Simulation summary

Ga1 Gd1 Mg1 O4 (#62) was studied in r²SCAN, where its calculated band gap equals 4.30 eV.
Se4 Sn3 Sr1 (#65) was studied in HSE06 (remark: without spin-orbit coupling), where its calculated band gap equals 0.13 eV.
Cd1 Mg30 O32 Zn1 (#123) was studied in HSE06, where its calculated band gap equals 5.73 eV.
Within HSE06, In2TeO6 (indium tellurate) (#150) is found to have a calculated band gap of 3.09 eV.
Within r²SCAN, CsCl-type TbMg (remark: 4f levels left out) is found to have a calculated band gap of 0.00 eV.
Within r2SCAN+U, Cd1 Ce1 O8 V2 (#119) is found to have a calculated band gap of 1.97 eV.
IrAl5 (I4/mcm) was studied in r²SCAN, where its calculated band gap equals 0.00 eV.
Ta3AlC2 (P63/mmc) was studied in rev-vdW-DF2, where its calculated band gap equals 0.00 eV.
Ca5Ta4O15 (P-3c1) was studied in r2SCANh, where its calculated band gap equals 4.75 eV.
Within HSE06, Li1 O6 Sb1 Te1 (#163) is found to have a calculated band gap of 4.35 eV.
Within HSE06, La1 N3 O3 Sr1 Ta2 (#155) is found to have a calculated band gap of 2.39 eV.
Ba4Nb2O9 (P63/m) was studied in HSE06, where its calculated band gap equals 5.22 eV.
Mg3 O7 Zr2 (#63) was studied in r²SCAN, where its calculated band gap equals 3.59 eV.
As3 In5 S3 (#8) was studied in HSE06, where its calculated band gap equals 1.44 eV.
Fe3Rh (Fm-3m) was studied in r²SCAN, where its calculated band gap equals 0.00 eV.
Within an optimally tuned hybrid with spin-orbit coupling, α-silver gallium oxide is found to have a calculated band gap of 2.71 eV. In the lab, it shows a band gap of 2.5 eV (3-layer polytype, powder, diffuse reflectance).
Within HSE06 with spin-orbit coupling, ordered Hg0.5Cd0.25Zn0.25S (#121) is found to have a calculated band gap of 1.40 eV.
Within r²SCAN, Ta1 Zn2 (#194) is found to have a calculated band gap of 0.00 eV.
Within DD-RSH-CAM with spin-orbit coupling, ordered Ga0.5Al0.5N (#156) is found to have a calculated band gap of 4.86 eV.
Al1 Cr1 O3 (#148) was studied in HSE06, where its calculated band gap equals 5.32 eV.
K1 S2 Tb1 (#166) was studied in HSE06 (remark: 4f levels left out), where its calculated band gap equals 3.23 eV.
ordered Mg0.5Hg0.25Zn0.25S (#121) was studied in HSE06, where its calculated band gap equals 2.80 eV.
Zn2SnGeP4 (I-4) was studied in HSE06, where its calculated band gap equals 1.91 eV.
Within HSE06, Cu1 O2 Tm1 (#166) (remark: 4f levels left out) is found to have a calculated band gap of 3.98 eV.